{"formula": "PdCu", "sg": "Pmmn", "case": "on the lattice of PdAg", "xc": "MACE-MPA-0 (machine-learned potential)", "bulk modulus [GPa]": 46}
{"formula": "MgC2", "sg": "P42/mnm", "case": "-0.8% biaxial strain in the (001) plane", "xc": "PBEsol", "mean atomic volume [Å³/atom]": 12.4}
{"formula": "tetragonal LaPtAuPb2", "sg": "P4/nmm", "xc": "r2SCAN", "enthalpy of formation [eV/atom]": -0.60}
{"formula": "hexagonal ZrCo7", "sg": "P-6m2", "xc": "EAM (force field)", "C44 [GPa]": 54.45, "ν_VRH": 0.358, "polycrystalline P-wave velocity [km/s]": 5.412, "polycrystalline transverse sound velocity [km/s]": 2.548, "Debye temperature derived from elastic moduli [K]": 370.9}
{"formula": "hexagonal SnS", "sg": "P63mc", "case": "at 1.5 GPa", "measured": "SnS (Pnma) at ambient pressure: volume 24.54 Å³/atom (diffraction)", "xc": "r2SCAN", "mean atomic volume [Å³/atom]": 29.5}
{"formula": "orthorhombic Zr4In2AlGa", "sg": "Cmmm", "xc": "optB88-vdW", "DOS within ~0.4 eV of EF [states/eV per atom]": 0.687}
{"formula": "trigonal IrCu4Ag", "sg": "P3m1", "xc": "MACE-MPA-0 (machine-learned potential)", "remark": "without LO-TO splitting", "highest optical phonon frequency at Γ [cm^-1]": 226}
{"formula": "WC-type MoC", "xc": "MACE-MPA-0 (machine-learned potential)", "mean atomic volume [Å³/atom]": 10.3}
{"formula": "cubic VMo3", "sg": "Fm-3m", "xc": "TPSS", "enthalpy of formation [eV/atom]": -0.10}
{"formula": "orthorhombic SnGaCl5", "sg": "Immm", "xc": "PBEsol", "average electron effective mass [mₑ]": 0.37}
{"formula": "hexagonal Mg7P3", "sg": "P63mc", "xc": "PET-OMat-S (machine-learned potential)", "polycrystalline shear modulus in the Voigt-Reuss-Hill approximation [GPa]": 14.36, "E_Hill [GPa]": 39.13, "C11 [GPa]": 64.05, "C12 [GPa]": 37.52, "C13 [GPa]": 41.34, "C33 [GPa]": 56.95}
{"formula": "rhombohedral Pt2NiAl4", "sg": "R-3m", "xc": "PET-OMat-S (machine-learned potential)", "lowest zone-centre optic mode frequency (negative when imaginary) [cm^-1]": 76.83}
{"formula": "Co3Ni2AgSb6", "sg": "R-3", "xc": "r2SCAN", "mean atomic volume [Å³/atom]": 17.8}
{"formula": "Pt2NiAg3", "sg": "C2/m", "xc": "PBEsol", "mean atomic volume [Å³/atom]": 14.9}
{"formula": "triclinic AgGaSO", "sg": "P1", "case": "P1 order with 60% unlike pairs", "xc": "PBEsol", "harmonic average of the effective mass of holes over crystal directions [mₑ]": 1.529}
{"formula": "Ti2Co4GaAl", "sg": "P4/mmm", "xc": "r2SCAN", "remark": "doubtful: two programs disagree under PBEsol", "refractive index at a wavelength of 589 nm": 4.966, "imaginary part of the refractive index at 589 nm": 2.443, "imaginary part of the refractive index at 193 nm": 2.068}
{"formula": "Zr4PSe5", "sg": "C2/m", "xc": "r2SCAN+D3(BJ)-ATM+SOC", "DOS within ~0.2 eV of EF [states/eV per atom]": 0.319}
{"formula": "orthorhombic CTe2", "sg": "Pbcn", "case": "at 1 GPa", "xc": "GW (G₀W₀@r2SCAN)", "calculated direct gap Eg,dir [eV]": 1.600}
{"formula": "Mn3Sn", "sg": "P63/mmc", "xc": "r2SCAN", "remark": "doubtful", "M_orb for the most magnetic atomic species [μ_B]": 0.007}
{"formula": "tetragonal Nb8Ru", "sg": "I4/mmm", "case": "+1% uniaxial strain along [100]", "xc": "LDA", "DOS within ~0.2 eV of EF [states/eV per atom]": 0.974}
{"formula": "triclinic C12H12Br2Cl2CuN2", "sg": "P-1", "xc": "r2SCAN+D3(BJ)", "enthalpy of formation [eV/atom]": -0.17}
{"formula": "CoRu2Cu", "sg": "P4/mmm", "xc": "PBEsol", "bulk modulus [GPa]": 265}
{"formula": "rhombohedral Nb5C4N", "sg": "R-3m", "xc": "AM05", "DOS within ~0.2 eV of EF [states/eV per atom]": 0.387}
{"formula": "tetragonal Ni3Fe", "sg": "I4/mmm", "xc": "rVV10", "remark": "doubtful: it includes the strain energy of another functional's geometry", "enthalpy of formation [eV/atom]": -0.03}
{"formula": "monoclinic Ba2SrCaSe3S", "sg": "Pm", "xc": "HSE06", "mean atomic volume [Å³/atom]": 31.5}
{"formula": "triclinic C14H14N4O6", "sg": "P-1", "case": "+3% uniaxial strain along [100]", "measured": "unstrained C14H14N4O6 (P-1): volume 9.08 Å³/atom (100 K, diffraction)", "xc": "rVV10", "mean atomic volume [Å³/atom]": 8.9}
{"formula": "CsRb3Pd2H8", "sg": "P-4", "xc": "HSE06", "average electron effective mass [mₑ]": 0.97}
{"formula": "NiCO5", "sg": "P1", "case": "spins up-up-down-down", "xc": "r2SCAN+rVV10", "net magnetization [μ_B/atom]": 0.00}
{"formula": "tetragonal CsRbSnI6", "sg": "I-4m2", "xc": "HSE06", "calculated band gap [eV]": 0.65}
{"formula": "triclinic Na2Sb2TeSe3", "sg": "P1", "xc": "PET-OMat-S+D3(BJ) (machine-learned potential)", "lowest zone-centre optic mode frequency (negative when imaginary) [cm^-1]": 43.27}
{"formula": "trigonal HfTiFe4", "sg": "P-3m1", "xc": "PBEsol", "enthalpy of formation [eV/atom]": -0.34}
{"formula": "monoclinic In2TaNbO8", "sg": "P2", "xc": "r2SCAN", "enthalpy of formation [eV/atom]": -2.61}